LDA (VWN) predicts that AuAlPI (space group R3m) has a density of states within about 0.2 eV of the Fermi level of 0.366 states/eV per atom and a mean Fermi velocity of 4.980 10⁵ m/s.

DFT (LDA) gives AgIn (space group P3m1, no. 156) (+0.8% uniaxial strain along [0001]) (remark: doubtful) a density of states within about 0.2 eV of the Fermi level of 0.333 states/eV per atom.

DFT-PBEsol predicts that TiMoC (space group R3m, no. 160) has a density of states within about 0.2 eV of the Fermi level of 0.734 states/eV per atom and a mean Fermi velocity of 2.569 10⁵ m/s.

SCAN gives Sc2In (space group P63/mmc, no. 194) (-2.4% biaxial strain in the (10-10) plane) a density of states within about 0.2 eV of the Fermi level of 1.261 states/eV per atom.

DFT-PBEsol predicts that YNi2Si2 (space group I4/mmm) has a density of states within about 0.2 eV of the Fermi level of 0.606 states/eV per atom, a Drude plasma energy (mean over directions) of 5.037 eV, a Drude plasma energy (in the basal plane) of 4.516 eV, a Drude plasma energy (along c) of 5.943 eV, a resistivity times mean free path, ρλ (mean over directions) of 9.724 10⁻¹⁶ Ω m² and a resistivity times mean free path, ρλ (in the basal plane) of 11.36 10⁻¹⁶ Ω m².

DFT-PBEsol gives CsNO (space group Amm2, no. 38) a density of states within about 0.2 eV of the Fermi level of 1.310 states/eV per atom and a mean Fermi velocity of 1.866 10⁵ m/s.

DFT-PBE gives MoRu (space group P4/mmm, no. 123) a density of states within about 0.2 eV of the Fermi level of 1.061 states/eV per atom and a mean Fermi velocity of 6.044 10⁵ m/s.

DFT-PBEsol gives ZrV3C4 (space group R-3m) a density of states within about 0.2 eV of the Fermi level of 0.499 states/eV per atom.

DFT (LDA) gives NiSc (space group Pm-3m, no. 221) (+3% biaxial strain in the (001) plane, other dimensions held) (remark: doubtful: the k-mesh, or the interpolation on it, may be too coarse) a density of states within about 0.2 eV of the Fermi level of 0.661 states/eV per atom.

DFT-PBE gives CoPd3Si4 (space group Pm, no. 6) (on the lattice of CoNi3Si4) a density of states within about 0.2 eV of the Fermi level of 0.234 states/eV per atom.

DFT-PBE predicts that cubic rhenium trioxide (remark: doubtful) has a density of states within about 0.2 eV of the Fermi level of 0.225 states/eV per atom.

revPBE predicts that Cu2FeGeS4 (space group I-42m) has a density of states within about 0.2 eV of the Fermi level of 0.236 states/eV per atom, a spin polarisation near the Fermi level of -34.65 % and a largest spin moment on one atom of 2.952 μB. When it is measured, the ordered moment is 3.5 μB (for Fe, 4.2 K, powder neutron diffraction).

DFT-PBEsol gives ZrSi2C2Sn (space group Imm2, no. 44) a density of states within about 0.2 eV of the Fermi level of 0.462 states/eV per atom.

DFT-PBEsol gives rock-salt lanthanum antimonide (space group Fm-3m, no. 225) (+0.5% biaxial strain in the (001) plane) (remark: doubtful) a density of states within about 0.2 eV of the Fermi level of 0.170 states/eV per atom.

DFT-PBEsol predicts that NiMo2 (space group I4/mmm, no. 139) has a density of states within about 0.2 eV of the Fermi level of 1.479 states/eV per atom, a mean Fermi velocity of 1.991 10⁵ m/s, a Drude plasma energy (mean over directions) of 3.885 eV, a Drude plasma energy (in the basal plane) of 3.545 eV, a resistivity times mean free path, ρλ (mean over directions) of 8.786 10⁻¹⁶ Ω m² and a resistivity times mean free path, ρλ (in the basal plane) of 10.31 10⁻¹⁶ Ω m².

optB88-vdW gives PtCoO2 (space group R-3m, no. 166) (-1.5% biaxial strain in the (0001) plane) (remark: doubtful) a density of states within about 0.2 eV of the Fermi level of 0.200 states/eV per atom.

DFT-PBE gives PbSiGe2 (space group Pmm2, no. 25) (-1.6% uniaxial strain along [100]) a density of states within about 0.2 eV of the Fermi level of 0.099 states/eV per atom, an energy relative to the unstrained cell of 1.670 meV/atom and a uniaxial stress, positive in tension of -1.192 GPa.

PBE+D3(BJ) gives BiNbTe4 (space group P-6m2) (on the lattice of BiVTe4) a density of states within about 0.2 eV of the Fermi level of 0.823 states/eV per atom.

DFT-r2SCAN predicts that rock-salt tin antimonide (+0.5% uniaxial strain along [001]) has a density of states within about 0.2 eV of the Fermi level of 0.392 states/eV per atom, a mean Fermi velocity of 14.36 10⁵ m/s, an energy relative to the unstrained cell of 0.246 meV/atom and a uniaxial stress, positive in tension of 0.605 GPa.

TPSS gives ReWS3Se (space group P3m1, no. 156) a density of states within about 0.2 eV of the Fermi level of 0.411 states/eV per atom.

revPBE gives Hf3NbN4 (space group Cmmm, no. 65) a density of states within about 0.2 eV of the Fermi level of 0.361 states/eV per atom.

DFT-PBEsol predicts that W2MoN3 (space group P-6m2, no. 187) (-2% biaxial strain in the (0001) plane) has a density of states within about 0.2 eV of the Fermi level of 0.497 states/eV per atom, an energy relative to the unstrained cell of 18.87 meV/atom and a mean in-plane stress, positive in tension of -15.33 GPa.

r²SCAN+D4 predicts that ordered Mg0.5Zn0.5Cu3 (space group P4/mmm, no. 123) (+1.6% biaxial strain in the (110) plane, other dimensions held) has a density of states within about 0.2 eV of the Fermi level of 0.288 states/eV per atom.

LDA+SOC gives B1 scandium nitride a density of states within about 0.2 eV of the Fermi level of 0.032 states/eV per atom.

DFT-r2SCAN gives NbSi3C4 (space group P3m1, no. 156) a density of states within about 0.2 eV of the Fermi level of 0.386 states/eV per atom.

DFT-PBEsol gives Ge2C (space group Imma, no. 74) a density of states within about 0.2 eV of the Fermi level of 0.358 states/eV per atom.

DFT-PBE predicts that hcp lanthanum has a density of states within about 0.2 eV of the Fermi level of 1.779 states/eV per atom.

DFT-PBE predicts that Ru3Rh2 (space group C2/m, no. 12) (+2.25% shear strain between [001] and [010]) has a density of states within about 0.2 eV of the Fermi level of 1.038 states/eV per atom, an energy relative to the unstrained cell of 3.038 meV/atom and a shear stress of 3.144 GPa.

DFT-PBE gives TaCrN2 (space group P3m1) a density of states within about 0.2 eV of the Fermi level of 0.471 states/eV per atom, a mean Fermi velocity of 3.655 10⁵ m/s and a spin polarisation near the Fermi level of -0.73 %.

DFT-PBEsol predicts that ordered PdCoGe0.5Si0.5 (space group P-6m2, no. 187) (on the lattice of Pd2Ir2GeSi) has a density of states within about 0.2 eV of the Fermi level of 0.876 states/eV per atom, a spin polarisation near the Fermi level of -48.10 % and a largest spin moment on one atom of 1.186 μB.

DFT (LDA) gives ZrMoTe4 (space group P-6m2) (+4.5% biaxial strain in the (0001) plane) (remark: doubtful) a density of states within about 0.2 eV of the Fermi level of 0.345 states/eV per atom.

DFT-PBEsol gives TiWCr2C2 (space group P4mm, no. 99) (-1.5% uniaxial strain along [110]) a density of states within about 0.2 eV of the Fermi level of 0.604 states/eV per atom, an energy relative to the unstrained cell of 4.641 meV/atom and a uniaxial stress, positive in tension of -9.224 GPa.